Calculated properties

| Compound | Symmetry | System | Theory | Cell volume per atom [Å3/atom] | measured |
|---|---|---|---|---|---|
| trigonal ordered ZnS0.5Te0.5 | P3m1, trigonal | under an applied pressure of 0.5 GPa | GGA-PBE | 24.5 | - |
| B1 magnesium telluride | - | P3121 starting geometry | r2SCAN+D3(BJ)-ATM | 25.9 | MgTe (P63mc): volume 33.00 Å³/atom (diffraction) |
| NiAs-type molybdenum mononitride | - | -2.4% uniaxial deformation along [0001] | PET-MAD-S 1.6 (machine-learned potential) | 9.9 | unstrained MoN (P63mc): volume 10.01 Å³/atom (diffraction) |
| CdHgSSe | R3m | - | GGA-PBEsol | 26.9 | - |
| monoclinic VTaO5 | P2_1/m, monoclinic | -2% uniaxial deformation along [100] | GGA-PBEsol | 12.6 | unstrained VTaO5 (Pnma): volume 16.19 Å³/atom (diffraction) |
| orthorhombic Hf2AlLiO6 | Pmm2, orthorhombic | - | MACE-MPA-0 (machine-learned potential) | 12.9 | - |
| orthorhombic Ga2InPSb2 | Imm2, orthorhombic | +1.6% uniaxial deformation along [100] | GGA-PBEsol | 27.6 | - |
| ScGe2SbSe5 | P3m1 | - | rev-vdW-DF2 | 24.1 | - |